{"formula": "In2O3 (indium oxide)", "sg": "Pbcn", "measured": "In2O3 (Ia-3): optical gap 3.7 eV (roughly, the onset of strong absorption, above a weak onset, at an unstated temperature)", "xc": "HSE", "computed band gap [eV]": 2.46}
{"formula": "CuGaS2", "sg": "P3m1", "case": "(11-20) surface, 5.6 Å film", "xc": "GGA-PBEsol", "electron affinity [eV]": 4.44}
{"formula": "Rb2In2Br3F3", "sg": "R3m", "xc": "DFT-LDA", "formation energy [eV per atom]": -2.02}
{"formula": "KRb3Cd4Cl12", "sg": "Im-3m", "xc": "MACE-MPA-0 (machine-learned potential)", "remark": "doubtful: the cell and its end members may not have kept one structure", "energy of mixing from RbCdCl3 and KCdCl3 in the Pm-3m structure [meV/atom]": -0.158}
{"formula": "1T-tin diselenide", "case": "Fe dopant on a Sn site (Fe_Sn), -1% (0001) epitaxial strain, dopant fraction 1/9", "xc": "rev-vdW-DF2", "remark": "doubtful: the moment doesn't fit the electron count, so bands are partly filled on this k-mesh", "net spin moment of the cell [μB]": 1, "largest spin moment on one atom [μB]": 0.985}
{"formula": "InAs (indium arsenide)", "sg": "Pa-3", "case": "(001) slab, 11.1 Å thin film", "measured": "bulk InAs (F-43m): band gap 0.36 eV", "xc": "GGA-PBE", "computed smallest direct gap [eV]": 0.379}
{"formula": "Ca4SiI3Br", "sg": "P-43m", "xc": "DFT-LDA", "hole mass (harmonic mean over directions) [m_e]": 0.526, "highest zone-centre vibration of the computed cell [cm⁻¹]": 240.7}
{"formula": "LiAgBi2I8", "sg": "C2/m", "xc": "GGA-PBE", "remark": "doubtful: the cell and its end members may not have kept one structure", "energy of mixing from AgBiI4 and LiBiI4 in the Imma structure [meV/atom]": 0.791}
{"formula": "SnMgO2(100) surface", "sg": "P4/nmm", "case": "7.8 Å thin film", "xc": "GGA-PBE", "surface energy [J/m²]": 0.87}
{"formula": "CaAl2Si2", "case": "(11-20)-oriented slab, t ≈ 8 Å, outermost Ca atoms replaced with Y", "xc": "SCAN", "density of states within about 0.2 eV of the Fermi level [states/eV per atom]": 0.473}
{"formula": "wurtzite magnesium telluride(11-20) surface", "case": "20.5 Å thin film", "xc": "DFT-LDA", "electron affinity [eV]": 3.63}
{"formula": "ordered Sn0.5Si0.5C", "sg": "P-4m2", "xc": "AM05", "remark": "doubtful: it includes the strain energy of another functional's geometry", "energy of mixing from SiC and SnC in the F-43m structure [meV/atom]": 100.1}
{"formula": "Ti3SeS2(010) surface", "sg": "Cm", "case": "9.8 Å thin film", "xc": "RPBE", "density of states within about 0.2 eV of the Fermi level [states/eV per atom]": 0.729}
{"formula": "Cd3ZnS2Se2", "sg": "P3m1", "case": "neutral Cd antisite on the Se site (Cd_Se) (next to 1 Cd and 3 Zn), 32-site supercell", "xc": "GGA-PBE", "mean outward shift of the defect site's first shell of neighbours [Å]": 0.165, "largest shift of a host atom [Å]": 0.234}
{"formula": "Hf2N2Se(10-11) surface", "sg": "P-3m1", "case": "11.2 Å thin film", "xc": "vdW-DF", "remark": "doubtful: it includes the strain energy of another functional's geometry", "surface energy [J/m²]": 2.04}
{"formula": "AuGa2", "case": "(111)-oriented slab, t ≈ 14 Å, outermost Ga atoms replaced with Sb", "xc": "GGA-PBEsol", "density of states within about 0.2 eV of the Fermi level [states/eV per atom]": 0.348}
{"formula": "Sr2TiSnO6(100) surface", "sg": "I4/m", "case": "11.3 Å thin film", "xc": "r²SCAN", "ionization energy [eV]": 6.54}
{"formula": "PbGe7", "sg": "Pmm2", "case": "As dopant on a Ge site (As_Ge) (site 4 of 5), 1 in every 28 substituted", "xc": "PET-MAD-S 1.6 (machine-learned potential)", "substitution energy [eV]": 0.04}
{"formula": "Ga2InP2As", "sg": "Cm", "case": "neutral Ga antisite on the In site (Ga_In), 30-site supercell", "xc": "HSE06@PBE", "computed widest gap near the Fermi level [eV]": 1.492, "computed gap between filled and empty levels [eV]": 1.492}
{"formula": "ReSTe", "sg": "F-43m", "xc": "GGA-PBE", "formation energy [eV per atom]": -0.36}
{"formula": "Ni2B (dinickel boride)", "sg": "I4/mcm", "case": "(101) slab, 8.0 Å thin film", "xc": "GGA-PBEsol", "density of states within about 0.2 eV of the Fermi level [states/eV per atom]": 0.614}
{"formula": "MgCdZnO3", "sg": "P2_1", "case": "neutral Zn antisite on the Cd site (Zn_Cd), supercell size: 24 atoms, reference: pure elements", "xc": "DFT-LDA", "remark": "doubtful: it includes the strain energy of another functional's geometry", "formation energy [eV]": -0.80}
{"formula": "SrZrGaSb", "sg": "Amm2", "case": "(010) surface, 6.3 Å film", "xc": "GGA-PBE", "mean distance to the nearest neighbour [Å]": 2.814, "distance between the film's outermost nuclei [Å]": 5.114, "shortest distance between two atoms [Å]": 2.649}
{"formula": "Mg2ZnO3(001) surface", "sg": "Immm", "case": "4.5 Å thin film", "xc": "HSE", "ionization energy [eV]": 4.88}